First-principles data

- IrRh3 (space group Pm-3m), (111) surface, 10.9 Å film: r²SCAN+SOC average DOS within approximately ±0.2 eV of the Fermi level 1.392 states/eV per atom
- SmPtSi (space group I4₁md, No. 109): HISS average DOS within approximately ±0.2 eV of the Fermi level 0.507 states/eV per atom, spin polarization P close to the Fermi level 12.08 %, largest single-site spin moment (m_max) 5.111 μB
- La4SnSe3 (space group I4/mmm), (100) surface, 12.3 Å film: PBEsol average DOS within approximately ±0.2 eV of the Fermi level 0.397 states/eV per atom
- CaMg₂Cu₄, (100) surface slab, ~8 Å thick, indexed on the ordered crystal's axes: HSE06 (remark: doubtful) average DOS within approximately ±0.2 eV of the Fermi level 0.265 states/eV per atom
- Rh4Ni (space group I4/m), (101) surface, 9.4 Å film: r2SCAN average DOS within approximately ±0.2 eV of the Fermi level 1.577 states/eV per atom
- FeB (space group Pnma): r2SCAN average DOS within approximately ±0.2 eV of the Fermi level 0.599 states/eV per atom, spin polarization P close to the Fermi level -32.97 %, largest single-site spin moment (m_max) 1.905 μB; vs expt.: ordered moment 1.1 μB (for Fe, 4 K, magnetisation)
- Nb₇Ru (space group I4/mmm, No. 139): HSE06 average DOS within approximately ±0.2 eV of the Fermi level 0.700 states/eV per atom
- Nb₃C₂ (space group R3̄c, No. 167), (0001)-oriented surface, 15.0 Å thick film: PBEsol average DOS within approximately ±0.2 eV of the Fermi level 0.471 states/eV per atom
- Ti₂InN MAX phase, (112̄0)-oriented surface, 6.1 Å thick film: LDA average DOS within approximately ±0.2 eV of the Fermi level 0.649 states/eV per atom
- LaRhSn₂ (space group Cmcm, No. 63), (0 0 1)-oriented surface, 6.9 Å thick film: PBEsol average DOS within approximately ±0.2 eV of the Fermi level 0.751 states/eV per atom
- V2Ni3 (space group Cmcm), (110) surface, 8.3 Å film: PBEsol average DOS within approximately ±0.2 eV of the Fermi level 1.071 states/eV per atom, spin polarization P close to the Fermi level -1.54 %, largest single-site spin moment (m_max) 0.588 μB
- Pd₃Ge (space group Pnma, No. 62), (0 1 0)-oriented surface, 7.8 Å thick film: r2SCAN average DOS within approximately ±0.2 eV of the Fermi level 0.464 states/eV per atom
- CaCo₂P₂ (space group P4/nmm, No. 129): PBEsol average DOS within approximately ±0.2 eV of the Fermi level 0.581 states/eV per atom
- FeCo₈Ni₃ (space group P3̄1m, No. 162), (101̄0)-oriented surface, 11.1 Å thick film: PBEsol average DOS within approximately ±0.2 eV of the Fermi level 1.173 states/eV per atom, spin polarization P close to the Fermi level -70.16 %, largest single-site spin moment (m_max) 2.449 μB
- Hf₄ZrC₅ (space group I4/mmm, No. 139), (1 1 0)-oriented surface, 9.2 Å thick film: r2SCAN average DOS within approximately ±0.2 eV of the Fermi level 0.134 states/eV per atom
- La₃Cu₂Zn (space group P4/mmm, No. 123), (1 1 0)-oriented surface, 5.1 Å thick film: r²SCAN+D4+SOC (remark: doubtful) average DOS within approximately ±0.2 eV of the Fermi level 1.190 states/eV per atom